First-principles data

formula & space group & system & theory & remark & result & measured \\
\hline
ZrN & P63/mmc & +1.6% biaxial strain in the (0001) plane, other dimensions held & DFT (PBEsol) & - & frequency of the lowest Γ-point optical mode (negative values denote imaginary frequencies) 167.8 1/cm & - \\
rhombohedral ordered CdSe$_{0.5}$Te$_{0.5}$ & No. 160 & +2% biaxial strain in the (0001) plane & PET-OMAD-S (machine-learned potential) & - & atomic volume 32 Å³/atom & - \\
trigonal ordered In$_{0.25}$Ga$_{0.75}$Se & No. 156 & - & DFT (PBEsol) & doubtful: it includes the strain energy of another functional's geometry & formation energy -0.5 eV/atom & - \\
trigonal TiWTa$_{4}$C$_{6}$ & No. 156 & - & DFT (PBE) & - & formation energy -0.6 eV/atom & - \\
trigonal ordered W$_{0.75}$Mo$_{0.25}$Se$_{1.5}$Te$_{0.5}$ & No. 156 & - & PBE+D3(BJ) & - & formation energy -0.4 eV/atom & - \\
rhombohedral CrAgS$_{2}$ & No. 160 & -2% uniaxial strain along [0001] & r2SCAN+rVV10 & - & total magnetic moment per atom 0.8 μB per atom & - \\
Pb2SeTe & P-4m2 & - & hybrid DFT (HSE06) & - & theoretical electronic band gap 0.5 eV & PbSe0.5Te0.5 (alloy, Fm-3m): band gap = 0.3 eV (300 K, optical gap) \\
hexagonal LaAgF$_{4}$ & No. 187 & - & hybrid DFT (HSE06) & - & theoretical electronic band gap 4.6 eV & - \\
rhombohedral ordered Cd$_{0.5}$Hg$_{0.5}$S$_{0.5}$Se$_{0.5}$ & No. 160 & - & MACE-MPA-0 (machine-learned potential) & without LO-TO splitting & highest optical phonon frequency at Γ 238 1/cm & - \\
tetragonal Ni$_{2}$SiAl & No. 123 & - & DFT (LDA) & - & N(E) within ~0.2 eV of E$_{F}$ 0.259 states/eV per atom; Fermi-surface average of v$_{F}$ 7.977 10⁵ m/s & - \\
Ga2PSb & P3m1 & - & DFT (PBEsol) & - & atomic volume 24 Å³/atom & - \\
tetragonal WFeSr$_{3}$O$_{7}$ & No. 107 & - & DFT (PBE) & - & theoretical electronic band gap 0.0 eV & - \\
TaP & I41md & - & DFT (r2SCAN) & - & arithmetic mean of the Voigt and Reuss shear moduli 126.0 GPa; E$_{VRH}$ 316.2 GPa; second-order elastic constant C$_{11}$ 376.1 GPa; second-order elastic constant C$_{12}$ 168.6 GPa; second-order elastic constant C$_{13}$ 137.1 GPa; second-order elastic constant C$_{33}$ 311.1 GPa & - \\
rhombohedral ordered InP$_{0.4}$As$_{0.6}$ & No. 160 & - & rev-vdW-DF2 & - & atomic volume 28 Å³/atom & - \\
orthorhombic ordered Mg$_{0.5}$Cd$_{0.5}$S$_{0.5}$Se$_{0.5}$ & No. 25 & - & DFT (PBEsol) & - & total (electronic + ionic) dielectric constant 8 & - \\
cubic FeMn & No. 221 & - & DFT (PBE) & - & atomic volume 11 Å³/atom & - \\
MnP-type FeAs & - & - & DFT (PBE) & - & first-shell Fe bond distance (max.) 2.495 Å & - \\
hexagonal Al$_{2}$NbCs$_{3}$B$_{3}$ & No. 189 & on the lattice of Cs3NbAl2C3 & DFT (PBE) & - & average nearest-neighbor distance ⟨d$_{NN}$⟩ 2.554 Å; average B-site bond length (3 nearest neighbors) 2.058 Å & - \\
rhombohedral CoMnV$_{2}$As$_{2}$ & No. 160 & -3% biaxial strain in the (11-20) plane & DFT (PBE) & - & frequency of the lowest Γ-point optical mode (negative values denote imaginary frequencies) 140.1 1/cm & - \\
NaCr7O12 & Im-3 & - & PBE+U & - & lattice parameter along the a axis 7.439 Å & - \\
orthorhombic MoNbO$_{5}$ & No. 38 & - & DFT (PBEsol) & - & total magnetic moment per atom 0.1 μB per atom & - \\
orthorhombic WTiO$_{5}$ & No. 38 & +6.75% shear strain between [100] and [010] & PET-MAD-S 1.6 (machine-learned potential) & - & E(ε) − E(0) 12.19 meV atom⁻¹; shear stress τ 4.520 GPa & - \\
monoclinic HfTa$_{5}$C$_{3}$Si$_{3}$ & No. 8 & - & SevenNet-0 (machine-learned potential) & - & K$_{0}$ 197 GPa & - \\
face-centered cubic Mg & - & - & DFT (r2SCAN) & - & second-order elastic constant C$_{44}$ 29.71 GPa; Poisson's ratio from the Hill-averaged bulk and shear moduli 0.324; polycrystalline longitudinal sound velocity 5.825 km s⁻¹; polycrystalline transverse sound velocity 2.971 km s⁻¹; Debye temperature (elastic) 350.9 K & Mg (P63/mmc): longitudinal speed of sound = 5.77 km/s (ultrasonic), transverse speed of sound = 3050 m/s, or 3.05 km/s (mean value); Mg (phase not stated): Poisson's ratio = 0.28 (120 K), Debye temperature = 400 K (limit as T approaches 0 K) \\
monoclinic AlInSc$_{4}$N$_{6}$ & No. 12 & - & PET-OMat-S (machine-learned potential) & without LO-TO splitting & highest optical phonon frequency at Γ 660 1/cm & - \\
rhombohedral Ge$_{2}$C$_{3}$ & No. 160 & at 8 GPa & DFT (LDA) & - & atomic volume 10 Å³/atom & - \\
hexagonal Pt$_{6}$VSi$_{6}$ & No. 191 & at 10 GPa & DFT (PBE) & - & N(E) within ~0.4 eV of E$_{F}$ 0.455 states/eV per atom; spin polarization P close to the Fermi level 13.28 %; maximum site-projected spin moment 2.036 μ_B & - \\
monoclinic Zr$_{5}$HfN$_{6}$ & No. 12 & - & DFT (PBEsol) & - & K$_{0}$ 272 GPa & - \\
orthorhombic ordered Sc$_{0.5}$Al$_{0.5}$N & No. 33 & - & RPBE & - & theoretical minimum direct band gap 3.123 eV & - \\
rhombohedral ordered Cd$_{0.2}$Hg$_{0.8}$S$_{0.8}$Te$_{0.2}$ & No. 160 & - & Stillinger-Weber (force field) & - & frequency of the lowest Γ-point optical mode (negative values denote imaginary frequencies) 29.02 1/cm & - \\
monoclinic Al$_{6}$P$_{3}$AsSb$_{2}$ & No. 6 & - & DFT (PBE) & doubtful: it includes the strain energy of another functional's geometry & formation energy -0.4 eV/atom & - \\
chalcopyrite GaCuSe$_{2}$ & - & - & WC & without LO-TO splitting & highest optical phonon frequency at Γ 244 1/cm & highest zone-centre phonon = 273 cm⁻¹ (chalcopyrite, single crystal, E mode, Raman) \\